Computed values

formula & space group & case & method & result & measured \\
\hline
PPt$_{2}$ & P4/mmm, no. 123 & - & LDA & computed E$_{g}$ 0.00 eV & - \\
Co$_{3}$SiU$_{2}$ & P6$_{3}$/mmc, no. 194 & +1.2% (0001) biaxial strain & LDA & net magnetization 0.00 Bohr magnetons per atom & - \\
Li$_{2}$NaO$_{9}$Ta$_{3}$ & P-3m1, no. 164 & - & PBEsol & lowest ω$_{opt}$(Γ) (< 0 if imaginary) -114.7 1/cm; ε$_{∞}$ (isotropic average) 5.180; zero-frequency electronic refractive index (directional average) 2.276; n$_{e}$ − n$_{o}$ -0.015 & - \\
ClRuTe & P-1, no. 2 & P-1 ordering, 54% unlike pairs & r2SCAN+rVV10 & ΔH$_{f}$ -0.39 eV atom⁻¹ & - \\
Sr3Ca3HfO8 & C2/m & +1% uniaxial strain along [001] & r2SCAN & electron band mass 0.66 m_e & - \\
Al$_{2}$As$_{3}$Ga$_{4}$Sb$_{3}$ & P3m1, no. 156 & - & r2SCAN & ΔH$_{f}$ -0.33 eV atom⁻¹ & - \\
Cd$_{2}$HgMg$_{3}$Te$_{6}$ & Cm, no. 8 & uniaxial [100] strain of +3% & HSE06 & maximum distance from Te to its first-shell neighbors 2.865 Å; ⟨ε$_{⊥}$⟩ -0.999 % & - \\
MoMnFeAl & F-43m & - & HSE06 & cell volume per atom 12.1 Å^3/atom & - \\
NbSe$_{6}$Te$_{2}$W$_{3}$ & P-6m2, no. 187 & - & LDA & computed E$_{g}$ 0.00 eV & - \\
cubic Mn3Ga & Fm-3m & - & PBEsol & net magnetization 0.01 Bohr magnetons per atom & Mn3Ga (cubic D0_3, Fm-3m): saturation moment per atom = 0.133 μB (film, 300 K, on V-buffered MgO, possible atomic disorder) \\
CaMnRuSi$_{2}$ & I-4m2, no. 119 & 120° spiral spin structure & HSE06 & D(E) averaged from about 0.4 eV below to about 0.4 eV above E$_{F}$ 0.378 states/eV per atom; largest local spin magnetic moment μ$_{spin}$ 3.408 μ_B & - \\
Li2EuGeS4 & I-42m & +1.5% biaxial strain in the (100) plane & r2SCAN & largest local spin magnetic moment μ$_{spin}$ 6.551 μ_B & - \\
CdI2-type S$_{2}$Si & P-3m1, no. 164 & - & B1WC & computed E$_{g}$^dir 2.923 eV; median of the optical transition energies 7.520 eV & - \\
AsCu$_{3}$Se$_{4}$ & I-42m, no. 121 & - & AM05 & D(E) averaged from about 0.2 eV below to about 0.2 eV above E$_{F}$ 0.397 states/eV per atom & - \\
Li$_{2}$O$_{4}$U & I4/mmm, no. 139 & - & HSE06 & computed E$_{g}$^dir 4.356 eV; hole effective mass m$_{h}$* harmonically averaged over directions 3.334 m_e & - \\
Au$_{4}$CdO$_{8}$Zn & F-43m, no. 216 & - & LDA & ΔH$_{f}$ -0.29 eV atom⁻¹ & - \\
Pd$_{2}$Sn$_{7}$Y$_{3}$ & R-3m, no. 166 & - & MACE-MPA-0 (machine-learned potential) & cell volume per atom 25.1 Å^3/atom & - \\
BC$_{2}$Hf$_{6}$ & P-31m, no. 162 & P-31m ordering, 33% unlike pairs & PBEsol & ΔH$_{f}$ -0.55 eV atom⁻¹ & - \\
Fe$_{2}$La$_{2}$O$_{3}$S$_{2}$ & I4/mmm, no. 139 & uniaxial [110] strain of +2.4% & PBEsol+DMFT & largest paramagnetic-state d-shell local moment at long times 3.790 μ_B; maximum instantaneous local moment of a d shell 3.820 μ_B & - \\
ordered Cd$_{0.2}$Zn$_{0.8}$Se & I-4m2, no. 119 & using the PbZn$_{4}$Se$_{5}$ cell parameters & TPSSh & computed E$_{g}$^dir 1.575 eV & Cd0.2Zn0.8Se (alloy, zincblende, F-43m): band gap = 2.37 eV (film, 300 K, spectroscopic ellipsometry) \\
La4PdCuZn2 & P-6m2 & - & rVV10 & cell volume per atom 27.5 Å^3/atom & - \\
Ge$_{3}$Sc$_{2}$Se$_{3}$Te$_{3}$ & R3m, no. 160 & +3.6% equibiaxial strain in (0001), other strain components zero & rev-vdW-DF2 & D(E) averaged from about 0.4 eV below to about 0.4 eV above E$_{F}$ 0.290 states/eV per atom; strain energy per atom 20.54 meV atom⁻¹; average in-plane normal stress (+ tensile, − compressive) 3.275 GPa & - \\
Ta$_{15}$Ti & Pm-3m, no. 221 & - & r2SCAN & density ρ 15.93 g cm⁻³; mean nearest-neighbour (NN) spacing 2.857 Å; lattice constant a 6.604 Å; mean bond length between the Ta site and its 8 nearest neighbours 2.859 Å & - \\
Hf$_{2}$MnNi$_{3}$ & R-3m, no. 166 & - & PET-OMat-S (machine-learned potential) & cell volume per atom 14.2 Å^3/atom & - \\